Computed values

We ran GGA-PBE on trigonal Al2MgCGe in P3m1, No. 156 (pressure: 6 GPa) and found that its density of states within about 0.2 eV of the Fermi level is 0.185 states/eV per atom.
When orthorhombic intermetallic MnFeNi2 in Pmm2, No. 25 is calculated with MEAM (force field) (remark: without LO-TO splitting), the highest zone-center phonon is 273 cm⁻¹.
When GaAlP2 in Cm (+0.8% biaxial strain in the (001) plane) is calculated with GGA-PBEsol, the static dielectric constant is 11.7.
When monoclinic InGa3Al2N6 (indium gallium aluminum nitride) in Cm, No. 8 ((001) biaxial strain, ε = +0.5%) is calculated with PET-MAD-S 1.6 (machine-learned potential), the volume is 11.8 Å³ per atom.
When cubic CdCuAl4O8 (cadmium copper aluminum oxide) in F-43m, No. 216 ((001) biaxial strain, ε = -1%) is calculated with SevenNet-0 (machine-learned potential), the energy relative to the unstrained cell is 0.944 meV/atom and the mean in-plane stress, positive in tension is -1.474 GPa.
We ran r²SCAN on YAu in Pm-3m (on the lattice of YCu) and found that its density of states within about 0.2 eV of the Fermi level is 0.503 states/eV per atom and its mean Fermi velocity is 7.104 10⁵ m/s.
When C15 Ni2La ((001) biaxial strain, ε = -1.5%) is calculated with PET-OMAD-S (machine-learned potential), the volume is 15.6 Å³ per atom. Measurements on unstrained Ni2La (Fd-3m) find a volume of 16.56 Å³/atom (diffraction).
When a sheet of TiSeTe (+2% uniaxial strain along a shortest lattice vector, other dimensions held) is calculated with MACE-MPA-0 (machine-learned potential), the energy relative to the unstrained cell is 2.648 meV/atom and the uniaxial stress, positive in tension is 1.077 N/m.
We ran LDA on tetragonal Sr3HfMn2O9 (strontium hafnium manganese oxide) in P4mm, No. 99 ((001) biaxial strain, ε = -1.5%) and found that its calculated band gap is 0.00 eV.
When monoclinic In2TeSe in Cm, No. 8 (Cm atomic arrangement with 41% mixed pairs) is calculated with MACE-MPA-0+D3(BJ) (machine-learned potential), the volume is 32.6 Å³ per atom.
When hexagonal intermetallic LaYRu6Sn4 in P6/mmm, No. 191 is calculated with GGA-PBEsol, the density of states within about 0.4 eV of the Fermi level is 1.090 states/eV per atom, the spin polarisation near the Fermi level is -7.18 % and the largest spin moment on one atom is 0.220 μB.
We ran SCAN on monoclinic SnSi2 (tin silicide) in C2/m, No. 12 (+1% [001] uniaxial strain) and found that its density of states within about 0.4 eV of the Fermi level is 0.134 states/eV per atom.
When β-LiPb in Pm-3m is calculated with GGA-PBEsol, the density of states within about 0.2 eV of the Fermi level is 0.342 states/eV per atom and the mean Fermi velocity is 13.97 10⁵ m/s.
We ran MACE-MPA-0 (machine-learned potential) on orthorhombic intermetallic Ni2AgCuPd2 in Amm2, No. 38 and found that its lowest optical phonon at the zone centre (negative if imaginary) is -53.62 cm⁻¹.
We ran SevenNet-l3i5 (machine-learned potential) on trigonal intermetallic RuCo5 in P-3m1, No. 164 (-3.6% equibiaxial strain in (0001), other strain components zero) and found that its energy relative to the unstrained cell is 43.46 meV/atom and its mean in-plane stress, positive in tension is -16.49 GPa.
We ran GGA-PBEsol on rhombohedral Zr3HfC3N in R3m, No. 160 ((11-20) biaxial strain, ε = +0.8%) and found that its volume is 12.6 Å³ per atom.
When TaNi3GeSi3 in Pm (-0.75% biaxial strain in the (001) plane) is calculated with revTPSS, the density of states within about 0.2 eV of the Fermi level is 0.388 states/eV per atom, the energy relative to the unstrained cell is 1.437 meV/atom and the mean in-plane stress, positive in tension is -1.762 GPa.
When monoclinic Nb3Ta3CN5 in Cm, No. 8 ((001) biaxial strain, ε = -0.8%) is calculated with GGA-PBEsol, the lattice constant a is 12.03 Å, the lattice constant b is 2.950 Å, the lattice constant c is 7.559 Å, the density is 12.02 g/cm³, the mean distance to the nearest neighbour is 2.175 Å and the shortest distance from N to its first shell of neighbours is 2.158 Å.
We ran GGA-PBE on monoclinic Sr2HfSnO6 (strontium hafnium tin oxide) in C2/m, No. 12 (pressure: 4.5 GPa) (remark: doubtful) and found that its hole mass (harmonic mean over directions) is 2.117 m_e.
We ran GFN1-xTB (tight binding) on trigonal AlGa2BAs4 in P3m1, No. 156 (-3% [1-100] uniaxial strain) and found that its volume is 20.3 Å³ per atom.
When cubic intermetallic CoNi in Fd-3m, No. 227 is calculated with LDA (remark: doubtful: it includes the strain energy of another functional's geometry), the energy relative to the R-3m order is -0.269 meV/atom.
We ran GGA-PBE on L12 TiZn3 in Pm-3m and found that its density of states within about 0.2 eV of the Fermi level is 0.817 states/eV per atom, its mean Fermi velocity is 3.468 10⁵ m/s, its shear modulus (Hill average) is 42.57 GPa, its Young's modulus (Hill average) is 111.7 GPa, its elastic constant C11 is 123.6 GPa and its elastic constant C12 is 86.97 GPa.
We ran HSE06 on orthorhombic ZnSiPSb in I2_12_12_1, No. 24 and found that its calculated smallest direct gap is 1.062 eV.
When orthorhombic W3MoO12 (tungsten molybdenum oxide) in Amm2, No. 38 (-3% [100] uniaxial strain) is calculated with GGA-PBE, the calculated smallest direct gap is 0.402 eV.